Computed values

compound	space group	case	functional	remark	result	lab value
MoSiC2	P3m1	-	PET-OMat-S (machine-learned potential)	-	bulk elastic modulus 205 GPa	-
RuRhCo2Al4	No. 25	+0.8% strain applied along the [010] axis	PET-OMat-S (machine-learned potential)	-	cell volume per atom 12.7 Å³/atom	-
Zr4S3Se3Te2	No. 6	cell parameters taken from Mo4S3Se3Te2	DFT-LDA	-	calculated energy gap 0.00 eV	-
SnTe2	Fd-3m	-3% biaxial strain in the (001) plane	r2SCAN meta-GGA	-	DOS within ~0.4 eV of E_F 0.535 states/eV per atom	-
NbW2Mo	Pmmm	-1% biaxial strain in the (001) plane	DFT (PBE)	doubtful	energy difference ΔE with respect to the unstrained lattice 4.472 meV atom⁻¹	-
hexagonal CdTe	-	0.5 GPa	HSE06@PBE	-	calculated direct gap E_g,dir 1.343 eV	CdTe (P63mc): band gap 1.47 eV (film, UV-Vis absorption)
Co2NiCu	No. 139	-	DFT (PBEsol)	-	magnetic moment per atom 0.95 μB/atom	-
BaCaMgTeO6	No. 216	-	r2SCAN meta-GGA	-	directional harmonic mean hole mass ⟨1/m_h*⟩⁻¹ 1.185 m0	-
MnFeNi6	P4/mmm	-	PET-OMat-S (machine-learned potential)	-	polycrystalline shear modulus in the Voigt-Reuss-Hill approximation 93.25 GPa; aggregate Young's modulus Y (VRH) 236.5 GPa; elastic constant C11 242.5 GPa; elastic constant C12 131.8 GPa; elastic constant C13 134.7 GPa; elastic constant C33 242.9 GPa	-
MoReSe3S	-	nanosheet, uniaxially strained by +2.4% along a shortest lattice vector	DFT (PBEsol)	-	lateral strain ε_lat (in-plane) -0.506 %	-
GeSi11	No. 156	-	GFN1-xTB (tight binding)	-	bulk elastic modulus 83 GPa	-
cubic Na2WO4	-	(001) biaxial strain, ε = +2.4%	HSE06@PBE	-	calculated energy gap 6.34 eV	-
B2 CoFe	Pm-3m	-	AM05	-	calculated energy gap 0.00 eV	CoFe (phase not stated): band gap 0 eV (metallic, no gap)
SnSi2Ge3	No. 8	-	DFT (PBEsol)	-	DOS within ~0.4 eV of E_F 0.088 states/eV per atom; E_rel (reference: Cm ordering, 44% unlike pairs) 4.302 meV atom⁻¹	-
InAsO4	No. 152	-	HSE06@PBE	-	calculated direct gap E_g,dir 4.303 eV	-
MgCd7S6Se2	P3m1	-	PET-MAD-S 1.6 (machine-learned potential)	-	lowest Γ-point phonon frequency excluding acoustic modes (imaginary reported as negative) 18.76 1/cm	-
SnS2	I-42d	-	SevenNet-l3i5+D3(BJ) (machine-learned potential)	-	cell volume per atom 26.9 Å³/atom	-
Al2AsN	No. 123	-	DFT-LDA	-	cell parameter a 3.370 Å; c 4.694 Å; volumetric mass density 4.451 g/cm3; mean nearest-neighbor separation 2.347 Å; minimum first-shell distance around N 2.347 Å; maximum first-shell bond length around nitrogen 2.383 Å	-
In2ScAlO6	No. 87	4 GPa	DFT (PBE)	-	calculated direct gap E_g,dir 0.617 eV	-
Ba2ZrTiO6	No. 123	+1.2% shear, axes [100] and [001]	DFT (PBE)	-	directional harmonic mean hole mass ⟨1/m_h*⟩⁻¹ 1.188 m0	-
VCl3	-	nanosheet	DFT (PBE)	-	cell parameter a 6.219 Å; mean nearest-neighbor separation 2.383 Å; thickness between the outermost atoms 2.721 Å; minimum first-shell distance around Cl 2.383 Å; maximum first-shell bond length around chlorine 2.383 Å	-
BaSrPb2O6	No. 123	-	DFT (PBE)	doubtful	DOS within ~0.2 eV of E_F 0.147 states/eV per atom	-
cubic perovskite BaZrO3	-	(110) biaxial strain, ε = -1.2%	rigid-ion Morse (force field)	-	energy difference ΔE with respect to the unstrained lattice 4.709 meV atom⁻¹; average in-plane stress (tensile positive) -4.343 GPa	-
thortveitite-type Mn2P2O7	-	(100) biaxial strain, ε = -1%	DFT-LDA	-	magnetic moment per atom 0.91 μB/atom	-